First-principles data

In the lab, Si3N4 (P63/m) shows a formation enthalpy of -828 kJ/mol (powder, 298.15 K, fluorine combustion calorimetry).
Task: estimate the PBEsol result for β-Si3N4 in P63/m (started as P63).
Answer: enthalpy of formation -1.22 eV atom⁻¹

Task: estimate the revPBE+D3 result for Bi1 Sb1 Se2 Te1 in R3m (+1.5% biaxial strain in the (0001) plane).
Answer: strain energy per atom 3.014 meV per atom and avg. in-plane stress (+ = tension) 1.115 GPa

Task: estimate the PBEsol result for NaCl-type stannous sulfide (remark: without LO-TO splitting).
Answer: ω_max(Γ) 71 cm⁻¹

As measured, unstrained SiC (cubic, F-43m) has a smallest direct gap of 6.0 eV (300 K).
Task: estimate the PBE0@PBE result for 10H-carborundum in P3m1 (+2% uniaxial strain along [1-100], other dimensions held).
Answer: theoretical smallest direct gap 4.739 eV

Task: estimate the rev-vdW-DF2 result for MgGe3Cd2O6 in P4mm (at 3 GPa).
Answer: a 3.872 angstrom, c 10.99 angstrom, calculated density 5.674 g/cm3, average nearest-neighbor distance ⟨dNN⟩ 2.116 angstrom and Ge-site bond length averaged over the 4 nearest neighbours 2.148 angstrom

In the lab, NaBr (Fm-3m) shows a volume of 26.65 Å³/atom (305 K, diffraction).
Q: What does PBE+D3(BJ) give for rock-salt sodium bromide in Fm-3m?
A: The volume per atom is 26.1 A^3/atom.

Task: estimate the WC result for LuGa2AlO6 in R3.
Answer: theoretical smallest direct gap 3.475 eV

Task: estimate the PBEsol result for ilmenite sodium metabismuthate in R-3 (remark: doubtful).
Answer: directionally averaged hole effective mass (harmonic mean) 4.772 m0

Experimentally, unstrained ScNbO4 (monoclinic wolframite-type, P2/c) has a band gap of 4.8 eV (powder, UV-vis diffuse reflectance).
Task: estimate the HSEsol result for monoclinic wolframite scandium orthoniobate (+2% biaxial strain in the (001) plane).
Answer: theoretical band gap 4.97 eV

Q: What does HSE06@PBE give for antifluorite sodium monoxide (+3% shear strain between [001] and [110])?
A: The theoretical band gap is 3.48 eV.

Task: estimate the LDA result for MgZnO2 in C2/m.
Answer: configurational energy (Cmmm ordering taken as zero) -2.489 meV per atom

Q: What does PBEsol give for a 2D form of Hf1 S1 Se1?
A: The a is 3.666 angstrom, the average nearest-neighbor distance ⟨dNN⟩ is 2.577 angstrom, the z_max − z_min of the atomic positions is 3.013 angstrom, the shortest bond length from Hf to its first coordination sphere is 2.533 angstrom and the largest Hf–ligand distance in the first coordination shell is 2.666 angstrom.

Task: estimate the PET-OMAD-S (machine-learned potential) result for Ge1 Si1 Ti1 Zr1 in Pm.
Answer: enthalpy of formation -0.84 eV atom⁻¹

Q: What does MACE-MPA-0 (machine-learned potential) give for Ba2 Nb1 O6 Ru1 in P4/mmm?
A: The C44 is 76.68 GPa.

Experimentally, ZrO2 (P42/nmc) at ambient pressure has a volume of 11.16 Å³/atom (diffraction).
Q: What does LDA give for t-zirconium oxide (at 3 GPa)?
A: The volume per atom is 10.6 A^3/atom.

Task: estimate the PBEsol result for elpasolite (dipotassium sodium aluminum hexafluoride).
Answer: effective mass of electrons 0.53 m0